DFT results

[r²SCAN] Ba2LaRuO6 [R-3] (remark: not the ground state): maximum spin magnetic moment on a single atom = 1.820 Bohr magnetons [observed: Ba2LaRuO6 (P-1): ordered moment = 1.96 μB (powder, for Ru, neutron diffraction)]
[PET-OMat-S (machine-learned potential)] SrPb3Se4 [Cmmm]: shear modulus (VRH average) = 24.30 GPa, Young's modulus (Voigt–Reuss–Hill average) = 61.79 GPa, Hill-averaged Poisson ratio = 0.272, speed of sound (longitudinal, polycrystalline) = 3.328 km/s, transverse elastic wave velocity in the polycrystal = 1.864 km/s, elastic-constant Debye temperature TD = 197.8 K
[DD-RSH-CAM+SOC] Li2CdSiS3Te [Cm]: calculated band gap = 3.13 eV
[AM05] RbLi2F3 [Immm] (remark: doubtful: it relaxed to a cell whose proportions differ from the given one's by over 8%): ΔHf = -3.01 eV/atom
[r²SCAN] NbMnFeSn [F-43m]: volume per atom = 14.2 Å³/atom
[MACE-MPA-0 (machine-learned potential)] TiZrSb [I4mm]: shear modulus (VRH average) = 63.41 GPa, Young's modulus (Voigt–Reuss–Hill average) = 162.1 GPa, single-crystal elastic constant C11 = 178.6 GPa, single-crystal elastic constant C12 = 105.2 GPa, single-crystal elastic constant C13 = 78.61 GPa, single-crystal elastic constant C33 = 214.4 GPa
[PBEsol] MoZnB4 [Immm]: volume per atom = 8.7 Å³/atom
[PET-OMAD-S (machine-learned potential)] InBi [F-43m]: largest normal-mode wavenumber at the simulation cell's Brillouin-zone center = 141.1 cm⁻¹
[PBEsol] Ti3Os [Immm]: transverse elastic wave velocity in the polycrystal = 3.085 km/s, elastic-constant Debye temperature TD = 412.1 K
[PBEsol+U] Ag2InGaTe4 [I-4], at 8 GPa: volume per atom = 27.7 Å³/atom
[PET-OMAD-S (machine-learned potential)] Mg4Pd3In [P4/mmm] (remark: doubtful: it relaxed to a cell whose proportions differ from the given one's by over 8%): shear modulus (VRH average) = 28.89 GPa, Young's modulus (Voigt–Reuss–Hill average) = 77.54 GPa, single-crystal elastic constant C11 = 124.5 GPa, single-crystal elastic constant C12 = 46.71 GPa, single-crystal elastic constant C13 = 76.74 GPa, single-crystal elastic constant C33 = 87.23 GPa
[LDA (VWN)] Ti2Rh4SiGe [Cmmm] (remark: doubtful: it includes the strain energy of another functional's geometry): mixing enthalpy with respect to I4/mmm TiRh2Si and I4/mmm TiRh2Ge = 1.356 meV per atom
[r²SCAN] NbAl3 [P6_3/mmc]: volume per atom = 15.8 Å³/atom
[DSH] ordered Ba0.25Ca0.75Te [P4/mmm], pressurized to 2 GPa: calculated smallest valence-to-conduction band gap at the same k-point = 2.529 eV
[PBEsol] NaAgCl2 [P-4m2]: shear modulus (VRH average) = 2.76 GPa, Young's modulus (Voigt–Reuss–Hill average) = 7.95 GPa, single-crystal elastic constant C11 = 35.94 GPa, single-crystal elastic constant C12 = 22.96 GPa, single-crystal elastic constant C13 = 23.31 GPa
[PBEsol] Mg2PtAg [P4/mmm]: wavenumber of the lowest-lying optical phonon at the Brillouin zone centre (negative if imaginary) = 84.00 cm⁻¹, 300 K lattice-scattering resistivity in the basal plane = 5.697 μΩ cm, c-axis resistivity due to electron-phonon scattering at 300 K = 4.970 μΩ cm, dimensionless electron–phonon coupling λel-ph = 0.246, electron mean free path at 300 K = 21.76 nm